Simulation summary

crystal; symmetry; case; theory; remark; result; experiment
C7H5P; Pc; +0.5% uniaxial strain along [010]; HSE06+D3; doubtful: the cell may not be fully relaxed; mean transverse strain 0.007 %; -
PdPt5Nb4; P4/mmm; -; HSE06; -; volume 16 Å³/atom; -
NbC; P-6m2; -; LDA; doubtful: it includes the strain energy of another functional's geometry; energy relative to the rocksalt structure 430.5 meV/atom; -
Pd5Mg; R32; -; OFR2; -; density of states within about 0.2 eV of the Fermi level 1.431 states/eV per atom; -
C20H8N2S4; P21; at a pressure of 3 GPa; HSE06+D3(BJ); -; volume 10 Å³/atom; C20H8N2S4 (P21) at ambient pressure: volume = 12.16 Å³/atom (298 K, diffraction)
Al7Co2Nb2Ta; Cm; -; SCAN; doubtful: it includes the strain energy of another functional's geometry; energy of formation -0.2 eV/atom; -
Pd4Mo; I4/mmm; -; PET-MAD-S 1.6 (machine-learned potential); -; lowest optical phonon at the zone centre (negative if imaginary) 72.27 cm⁻¹; -
Bi2Fe; I4/mcm; AFM ↑↓↑↓; rev-vdW-DF2; -; "density of states within about 0.4 eV of the Fermi level 1.182 states/eV per atom; largest spin moment on one atom 2.234 μB"; -
Pt2VHfSe8; P2/m; NSP calculation; r2SCAN+D3(BJ)-ATM; -; "density of states within about 0.4 eV of the Fermi level 0.400 states/eV per atom; energy relative to the ferromagnetic start 403.0 meV per V atom"; -
Co4IrTa; F-43m; +0.75% (001) biaxial strain; HSE06; -; calculated band gap 0.0 eV; -
MoFe2Pt; I-4m2; -; GGA-PBEsol; doubtful; volume 13 Å³/atom; -
Au2BaSiS3Se; P1; in the BaAg2SiS3Se lattice; HSE06; -; "onset of strong absorption (10 per μm) 2.801 eV; reflectance at 589 nm 23.87 %; refractive index at 589 nm 2.907; extinction coefficient at 589 nm 0.092; refractive index at 193 nm 2.227; extinction coefficient at 193 nm 1.642"; -